We ran LDA on the Al$_{Ge}$ defect in SnGeCSi$_5$ (P1, triclinic) (1 out of 4) (remark: doubtful: it includes the strain energy of another functional's geometry) and found that its energy of substitution is 0.1 eV.

When a neutral As vacancy (site 1 of 2) in InAl3NAs3 (Cm) (32-atom cell, from the pure elements) is calculated with PET-OMat-S (machine-learned potential), the formation energy is 2.2 eV.

We ran PBE on a GaInBAs$_3$(11-20) slab (P3m1, trigonal) (film thickness 7.9 Å) and found that its γ$_{surf}$ is 0.2 J m-2.

When BeSiP$_2$ (R3m, rhombohedral) is calculated with PBE+D3, the theoretical largest eigenvalue gap in the neighborhood of the Fermi level is 0.201 eV and the theoretical HOMO-LUMO gap is 0.201 eV.

When a CrAgSeTe(11-20) slab (R3m, rhombohedral) (film thickness 4.3 Å) is calculated with PBEsol, the mean nearest-neighbour distance is 2.432 Å, the separation of the film's two opposite outermost atomic planes is 3.248 Å and the minimum interatomic distance is 2.344 Å.

We ran PBE on a (001)-oriented surface of Cu$_5$Al intermetallic (P2/m, monoclinic) (film thickness 19.0 Å) and found that its density of electronic states g(E) within roughly 0.2 eV on either side of the Fermi level is 0.305 states/eV per atom.

When a (100)-oriented film of titanium molybdenum silicide TiMoSi$_2$ (thickness t ≈ 8 Å (ordered-cell indices), Ta substitution at the outermost Ti sites) is calculated with r2SCAN, the theoretical VBM–CBM gap is 0.0 eV.

We ran r2SCAN+rVV10 on the sodium chromium selenide NaCrSe$_2$ (R-3m, rhombohedral) and found that its magnetization M is 0.8 Bohr magnetons per atom. As measured, it has a saturation moment per atom of 0.75 μB (single crystal, in a saturating field, 2 K, SQUID magnetometry).

We ran PBE on the (010) surface of FeB-type TiSi (Pnma) (5.5 Å film) and found that its γ$_{surf}$ is 1.9 J m-2.

When the S$_{As}$ defect in Al$_3$InAsPSb$_2$ (Pmm2, orthorhombic) (1 out of 4) is calculated with PBE+D3, the theoretical largest eigenvalue gap in the neighborhood of the Fermi level is 0.407 eV and the theoretical HOMO-LUMO gap is 0.000 eV.

When a bcc Fe(110) slab (film thickness 11.9 Å) is calculated with RPBE, the E$_{vac}$ − E$_F$ is 4.6 eV. In the lab, the (110) surface of Fe (Im-3m) shows a work function of 5.05 eV (bcc, single crystal, (110) face).

We ran PBE on a (100) film of PdSn (about 9 Å thick) and found that its E$_{vac}$ − E$_F$ is 4.3 eV.

We ran PBEsol on body-centered tetragonal ZnO ((001) biaxial strain, ε$_∥$ = +3%) and found that its length of lattice vector a is 5.693 Å and its cell parameter along the c axis is 3.136 Å.

When RuCePO (P4/nmm, tetragonal) is calculated with PBEsol, the length of lattice vector a is 3.971 Å and the cell parameter along the c axis is 7.861 Å. In experiments on RuCePO (P4/nmm), a = 4.027 Å (tetragonal ZrCuSiAs type, powder XRD).

We ran WC on a CdHgSTe(11-20) slab (P3m1, trigonal) (film thickness 4.4 Å) and found that its theoretical VBM–CBM gap is 2.3 eV.

We ran rev-vdW-DF2 on the Ru$_{Ti}$ defect in β-TiCl$_3$ (P6$_3$/mcm, hexagonal) (1 out of 6) and found that its energy of substitution is 4.0 eV.

We ran r2SCAN on a (101)-oriented surface of barium manganese phosphide BaMn$_2$P$_2$ (I4/mmm, tetragonal) (film thickness 3.6 Å) and found that its density of electronic states g(E) within roughly 0.2 eV on either side of the Fermi level is 0.566 states/eV per atom, its spin polarisation of the electronic states near the Fermi level is 6.40 % and its maximum local spin moment is 3.016 μB.

When the titanium molybdenum nitride TiMoN$_2$ (P-6m2, hexagonal) is calculated with PBE, the density of electronic states g(E) within roughly 0.2 eV on either side of the Fermi level is 0.564 states/eV per atom and the mean magnitude of the group velocity on the Fermi surface is 2.738 10⁵ m/s.

We ran PBE on the neutral Va$_{Cl}$ defect (next to 3 Cd) in a sheet of cadmium mercury chloride Cd$_2$HgCl$_6$ (27-atom supercell) and found that its out-of-plane distance between the outermost atoms is 3.443 Å, its average displacement of first-nearest-neighbor atoms away from the defect site is 0.346 Å and its maximum change in position of a host atom is 0.404 Å.

We ran LDA on Ba4BiAs (Cmcm) and found that its density of electronic states g(E) within roughly 0.4 eV on either side of the Fermi level is 0.616 states/eV per atom.

When an alpha-Ga(001) slab (film thickness 11.6 Å) is calculated with PBE (remark: doubtful), the density of electronic states g(E) within roughly 0.2 eV on either side of the Fermi level is 0.254 states/eV per atom.

When Cr substituting for Fe in FeNi2 (I4/mmm) (1 in 9) is calculated with MACE-MPA-0 (machine-learned potential), the energy of substitution is 0.3 eV.

When InAl$_5$ intermetallic (C2/m, monoclinic) is calculated with PBE, the density of electronic states g(E) within roughly 0.4 eV on either side of the Fermi level is 0.431 states/eV per atom.

We ran PW91 on a (001)-oriented film of aluminum arsenide AlAs (thickness ≈ 8 Å) and found that its density of electronic states g(E) within roughly 0.2 eV on either side of the Fermi level is 0.534 states/eV per atom.